Calculated properties

cubic Y2O3 in Ia-3 / r²SCAN / calculated bandgap 4.67 eV; vs expt.: band gap 5.5 eV (bixbyite)
Pt₄Pd₃Al in I4/mmm / LDA / calculated bandgap 0.00 eV
V3C2N in Immm / HSE06 / calculated bandgap 0.00 eV
ScHfCu4 in P4/mmm, on the lattice of ScHfAu4 / r2SCAN+SOC / calculated bandgap 0.00 eV